Computed values

- Rb2MnFeC6N6 (space group Fm-3m): DFT-PBEsol lattice constant a 9.892 Å, density ρ 3.004 g/cm3, average nearest-neighbor distance 1.562 Å, minimum distance from Mn to its nearest neighbors 1.906 Å, longest Mn bond length in the first coordination shell 1.906 Å
- C12H4N4S3 (space group Pna2_1): r2SCAN+D3(BJ) (remark: doubtful: two programs disagree under rVV10) lattice constant a 7.169 Å [measured: a = 7.227, b = 18.902, c = 8.36 Å (173 K, diffraction, on the paper's own axes)]
- RbAg3I6 (space group Cmmm), at 3 GPa: DFT-r2SCAN lattice constant a 10.32 Å, unit-cell parameter b 15.53 Å, lattice constant c 4.204 Å, density ρ 5.768 g/cm3, average nearest-neighbor distance 2.832 Å, minimum distance from Ag to its nearest neighbors 2.732 Å
- MnB2 (space group P6/mmm): DFT-PBEsol lattice constant a 2.987 Å, lattice constant c 2.881 Å, density ρ 5.710 g/cm3, average nearest-neighbor distance 1.899 Å [measured: a = 3.009, c = 3.039 Å, density = 5.3 g/cm³ (hexagonal, 298 K)]
- NbRuCoAl (space group F-43m): DFT-r2SCAN lattice constant a 6.070 Å, density ρ 8.314 g/cm3, average nearest-neighbor distance 2.628 Å
- IrRhCoCu (space group P3m1): DFT-r2SCAN lattice constant a 2.666 Å, lattice constant c 8.420 Å, density ρ 13.38 g/cm3, average nearest-neighbor distance 2.578 Å
- Cs4CrGeBr12 (space group R-3m), +3% uniaxial strain along [0001]: DFT-PBEsol lattice constant a 7.435 Å, lattice constant c 37.77 Å, density ρ 4.449 g/cm3, average nearest-neighbor distance 2.752 Å, minimum distance from Cr to its nearest neighbors 2.455 Å, longest Cr bond length in the first coordination shell 2.455 Å
- Pb2RuTaO6 (space group P4/mmm), -1% biaxial strain in the (110) plane: DFT-r2SCAN lattice constant a 4.021 Å, lattice constant c 7.941 Å, density ρ 10.25 g/cm3, average nearest-neighbor distance 2.122 Å, minimum distance from Pb to its nearest neighbors 2.662 Å, longest Pb bond length in the first coordination shell 3.000 Å
- C10H4Cl2N4S4 (space group P21/c): HSE06+D3 lattice constant a 3.997 Å, unit-cell parameter b 23.99 Å, lattice constant c 8.320 Å, density ρ 1.781 g/cm3, average nearest-neighbor distance 1.325 Å, lattice angle β of the conventional cell 117.5 degrees
- gamma-TaNO, ε_biax = +0.8% in the (100) plane: DFT-HSE06 lattice constant a 12.97 Å, unit-cell parameter b 3.884 Å, lattice constant c 6.760 Å, density ρ 8.656 g/cm3, average nearest-neighbor distance 1.946 Å, minimum distance from O to its nearest neighbors 1.917 Å [measured: TaNO (C2/m): a = 12.931, b = 3.874, c = 6.698 Å (powder X-ray diffraction, on the paper's own axes)]
- SnC2O4 (space group C2/c), ε_biax = -1% in the (001) plane: r2SCAN+rVV10 lattice constant a 10.15 Å, unit-cell parameter b 5.338 Å, lattice constant c 8.085 Å, density ρ 3.773 g/cm3, average nearest-neighbor distance 1.398 Å, minimum distance from Sn to its nearest neighbors 2.247 Å [measured: SnC2O4 (C2/c): a = 10.35, b = 5.49, c = 8.21 Å (powder X-ray diffraction, on the paper's own axes)]
- V6RuCo (space group Pm-3): DFT-r2SCAN lattice constant a 4.691 Å, density ρ 7.493 g/cm3, average nearest-neighbor distance 2.394 Å